DFT (LDA) run on L12 AlCu3 (remark: doubtful: it includes the strain energy of another functional's geometry) finished: energy per atom referenced to the Pmmm structure = -39.18 meV per atom
PBE+D3(BJ) run on Ca2F8PbSn (space group P4mm, No. 99) finished: enthalpy of formation = -3.02 eV atom⁻¹
PET-OMAD-S (machine-learned potential) run on TaTiCSi (space group R3m) finished: bulk modulus = 180 GPa
rSCAN run on CdNb2Se6 (space group P42/mnm, No. 136) finished: computed electronic band gap = 0.00 eV
DFT-PBE run on Ge4MgO10Zn (space group Amm2, No. 38) finished: computed minimum direct band gap = 1.881 eV
DFT-PBEsol run on AlN2Sc (space group P4/mmm, No. 123) finished: unit cell dimension a = 3.034 Å, lattice constant c = 4.310 Å, ρ = 4.185 g/cc, avg. NN distance rNN = 2.145 Å, smallest first-neighbour distance of scandium = 2.145 Å, longest Sc bond length in the first coordination shell = 2.155 Å
B3PW91 run on B2NP (space group P3m1, No. 156), uniaxial strain ∥ [1-100]: +0.5% finished: computed minimum direct band gap = 2.357 eV
DFT-PBE run on CrO2Pd (space group C2/m, No. 12) finished: enthalpy of formation = -1.39 eV atom⁻¹
PW91 run on BST50 (space group Fm-3m, No. 225) finished: computed electronic band gap = 1.75 eV; vs measured: Ba0.5Sr0.5TiO3 (alloy, Pm-3m): optical gap = 3.2 eV (film, spin-coated at 8000 rpm on Si, annealed at 850 C, Tauc plot from reflectance)
DFT-PBE run on InGa7P5As3 (space group Cm) finished: smallest first-neighbour distance of arsenic = 2.475 Å, longest As bond length in the first coordination shell = 2.507 Å
DFT-PBE run on C2Hf2TaV (space group Cm, No. 8) finished: computed electronic band gap = 0.00 eV
DFT-PBEsol run on ScGaAl2N4 (space group P3m1), -1.5% biaxial strain in the (0001) plane, other dimensions held finished: CBM effective mass = 0.98 m₀
DFT-PBE run on Ga7P4Sb3 (space group Cm), Cm order with 57% unlike pairs finished: ρ = 4.753 g/cc, avg. NN distance rNN = 2.447 Å, unit cell dimension a = 13.57 Å, unit-cell parameter b = 4.106 Å, lattice constant c = 12.32 Å, angle between the a and c axes of the conventional cell = 95.70 degrees
DFT-PBE run on BaNb2O6Sr (space group P4/mmm, No. 123) (remark: without LO-TO splitting) finished: highest-frequency Γ mode without LO–TO splitting = 628 1/cm
PBE+D3(BJ) run on Se4SnV (space group P-3m1, No. 164) finished: electronic density of states near the Fermi level (within about 0.2 eV) = 0.432 states/eV per atom, spin polarisation in the vicinity of the Fermi level = 69.43 %, G_VRH = 18.70 GPa, E_Hill = 48.81 GPa, second-order elastic constant C11 = 98.64 GPa, second-order elastic constant C12 = 36.83 GPa
SevenNet-0 (machine-learned potential) run on MoTiB2 (space group I41md) finished: min. optical phonon freq. at Γ (imag. as negative) = 117.4 1/cm
optB88-vdW+U run on rutile vanadium dioxide finished: net magnetization = 0.33 μB per atom
DFT-PBEsol run on Cu3Au-type MnNi3 finished: net magnetization = 1.13 μB per atom; vs measured: saturation moment per atom = 1.1 μB (Cu3Au type, 0 K, ordered)
DFT-PBE run on Ga2AlN3 (space group P3m1) finished: orientationally averaged effective hole mass (harmonic average) = 0.447 m₀
r2SCAN+D3(BJ) run on YOs4Sb12 (space group Im-3) finished: enthalpy of formation = -0.19 eV atom⁻¹
PBE+D3(BJ) run on Al3GaO6 (space group Cm, No. 8) finished: computed minimum direct band gap = 4.143 eV; vs measured: Al3GaO6 (alloy, R-3c): band gap = 7.88 eV (film, XPS energy-loss onset)
WC run on Al2As2Ga3Sb3 (space group Imm2, No. 44) (remark: doubtful: it includes the strain energy of another functional's geometry) finished: enthalpy of formation = -0.20 eV atom⁻¹
DFT-PBEsol run on AgCuInPd3 (space group P-6m2, No. 187), 2.5 GPa finished: volume per atom = 15.2 Å^3/atom
DFT-r2SCAN run on InN3ScY (space group C2/m, No. 12), shear strain of +0.75% between the [010] and [001] directions finished: total energy per atom referenced to zero strain = 0.302 meV per atom, shear stress component = 1.006 GPa
DFT-PBEsol run on Al2NiRu (space group Cmmm, No. 65), ε = +3% along [100], all other strain components zero finished: avg. NN distance rNN = 2.533 Å, smallest first-neighbour distance of nickel = 2.534 Å, longest Ni bond length in the first coordination shell = 3.025 Å
DFT-PBEsol run on pyrite-type CdS2 finished: unit cell dimension a = 6.289 Å, ρ = 4.714 g/cc, avg. NN distance rNN = 2.278 Å; vs measured: a = 6.303 Å (pyrite)
DFT (LDA) run on Mn2SeSO8 (space group Amm2) finished: computed electronic band gap = 0.49 eV
DFT-PBEsol run on PZT 50/50 (space group P4/mmm, No. 123) finished: volume per atom = 13.1 Å^3/atom
DFT (LDA) run on L12 Ni3Fe (space group Pm-3m), -3% biaxial strain in the (001) plane finished: net magnetization = 1.16 μB per atom; vs measured: unstrained Ni3Fe (Cu3Au type, Pm-3m): saturation moment per atom = 1.2 μB (0 K, ordered state)
DFT (LDA) run on MoSSe (space group P-6m2) finished: volume per atom = 18.2 Å^3/atom
SevenNet-l3i5 (machine-learned potential) run on wurtzite cadmium sulphide (space group P63mc, No. 186), uniaxial strain ∥ [11-20]: -0.8% finished: total energy per atom referenced to zero strain = 0.223 meV per atom, uniaxial normal stress (compression negative) = -0.340 GPa
DFT-PBE run on CdCoO2 (space group Pmmm) finished: unit cell dimension a = 3.219 Å, unit-cell parameter b = 3.266 Å, lattice constant c = 4.538 Å, ρ = 7.079 g/cc, avg. NN distance rNN = 2.269 Å, smallest first-neighbour distance of oxygen = 2.269 Å